Computed values

monoclinic Sr2CaBr6 (space group #12), under uniaxial strain of +1.5% in the [001] direction by HSE06+D3 => calculated band gap 5.5 eV
A15 Nb3Si, +1.2% isotropic strain within the (111) plane by r²SCAN => calculated band gap 0.0 eV; vs measured: unstrained Nb3Si (Pm-3n): band gap = 0 eV (a metal, no gap)
tetragonal Sc5Bi4S (space group #139) by HSE => calculated band gap 0.0 eV
orthorhombic Nb8Ni (space group #69), at p = 4 GPa by HSE => calculated band gap 0.0 eV
orthorhombic SrZrSe3 (space group #62), under uniaxial strain of -1% in the [001] direction by HSE12s => calculated band gap 0.9 eV
monoclinic ordered Zn0.5Cd0.5S0.5Se0.25Te0.25 (space group #5) by HSE => calculated band gap 2.0 eV
triclinic C6Br4F8N2O6 (space group #2) by rVV10 => calculated band gap 1.9 eV
hexagonal ZrAgZn (space group #189), +1.2% shear deformation between [0001] and [1-100] by rev-vdW-DF2 => calculated band gap 0.0 eV
tetragonal NdZnIn3 (space group #107) by mBEEF => calculated band gap 0.0 eV
orthorhombic ordered Sr0.5Ca0.5MgAg2 (space group #25), under biaxial strain of +2.4% in the (010) plane, other dimensions fixed by GGA-PBEsol => calculated band gap 0.0 eV
monoclinic ordered Hf2PdAs0.75P0.25 (space group #8) by PBEsol+DMFT => calculated band gap 0.0 eV
cubic AgBC4N4 (space group #215), -0.8% isotropic strain within the (001) plane by HSE12 => calculated band gap 6.6 eV
triclinic C18H12N6NiS4 (space group #2), at p = 2 GPa by HSE06+D3(BJ) => calculated band gap 2.0 eV
tetragonal Sr2OTe (space group #129), at p = 2 GPa by GW (G0W0@PBEsol) => calculated band gap 3.1 eV
rutile WO2 (space group P42/mnm) by OFR2 => calculated band gap 0.0 eV
rhombohedral MgMoF6 (space group #148) by HSE (remark: doubtful) => calculated band gap 2.0 eV
VCo3Se6 (space group R-3) by PBEsol+DMFT => calculated band gap 0.0 eV
orthorhombic CrS2 (space group #42), lattice fixed to that of VS2 by DFT-LDA => calculated band gap 0.0 eV
orthorhombic AuMnZrS4 (space group #74) by PBEsol+DMFT => calculated band gap 0.0 eV
trigonal CaCd5As4 (space group #164), lattice fixed to that of CaMg5As4 by GGA-PBEsol => calculated band gap 0.0 eV
rhombohedral CsLaSeTe (space group #160), lattice fixed to that of CsLaSTe by WC => calculated band gap 1.6 eV
monoclinic ordered Sn0.25Ge0.75Se0.75Te0.25 (space group #6), +1.12% shear deformation between [010] and [100] by HSE06@PBE => calculated band gap 0.9 eV
tetragonal Zr4N2O5 (space group #108) by HSE => calculated band gap 3.6 eV
C6H14N2 (space group P21/c), +1.5% biaxial strain in the (001) plane by DD-PBE0 => calculated band gap 7.9 eV